Calculated properties

NdMnO₃ (neodymium manganite) (Pm3̄m, cubic) by PET-OMat-S (machine-learned potential) (remark: not the ground state) -> volume per atom 12.0 Å3/atom [experiment: NdMnO3 (Pnma): volume = 11.67 Å³/atom (323 K, diffraction)]
Sr₂RuO₂S₂ (I4/mmm, tetragonal), under biaxial strain of -0.75% in the (110) plane by PBEsol -> out-of-plane strain normal to (110) 0.279 %
AlBNP (P6̄m2, hexagonal) by rev-vdW-DF2 -> theoretical density 2.638 g/cm³, average nearest-neighbor distance 2.115 Å, a-axis lattice constant 3.901 Å, unit-cell edge length c 3.953 Å, mean bond length between the Al site and its 3 nearest neighbours 2.069 Å
InF (indium(I) fluoride), sheet by PBEsol -> me* 0.44 m_e
Co3Au3Sb2 (P4mm) by PW91 (remark: doubtful: it includes the strain energy of another functional's geometry) -> formation energy from the elements 0.19 eV atom⁻¹
CrPO₂S₂ (Cmmm, orthorhombic) by LDA -> near-Fermi-level density of states (DOS, window half-width ≈ 0.2 eV) 0.382 states/eV per atom, spin polarisation in the vicinity of the Fermi level 45.79 %, highest spin magnetic moment among all atomic sites 2.899 μB
YIn₅N₆ (P3̄m1, trigonal) by PBEsol -> G_Hill 98.65 GPa, E_VRH 249.2 GPa, second-order elastic constant C11 326.4 GPa, second-order elastic constant C12 109.3 GPa, second-order elastic constant C13 94.85 GPa
WC-type NbN (P-6m2), at 9 GPa by PBEsol -> near-Fermi-level density of states (DOS, window half-width ≈ 0.2 eV) 0.119 states/eV per atom, isotropically averaged Drude plasma energy 1.787 eV, (ρλ)_avg over directions 52.02 10⁻¹⁶ Ω m², resistivity–mean free path product in the basal plane 46.66 10⁻¹⁶ Ω m², ρλ along the c-axis 67.52 10⁻¹⁶ Ω m² [experiment: NbN (Fm-3m): plasma energy = 10.6 eV (film, ellipsometry)]
Fe3Pb2 (R-3m) by EAM (force field) -> G_Hill 26.95 GPa, E_VRH 72.95 GPa, second-order elastic constant C11 116.8 GPa, second-order elastic constant C12 66.43 GPa, second-order elastic constant C13 56.91 GPa, second-order elastic constant C33 154.5 GPa
KLaRu2O6 (P4/mmm), -3% biaxial strain in the (100) plane, other dimensions held by PBEsol (remark: doubtful) -> highest spin magnetic moment among all atomic sites 0.000 μB
ordered Ge₀.₈₇₅Si₀.₁₂₅ (Amm2, orthorhombic) by revPBE -> volume per atom 24.1 Å3/atom
SbGa₄AlN₆ (P3m1, trigonal) by PBE -> volume per atom 12.5 Å3/atom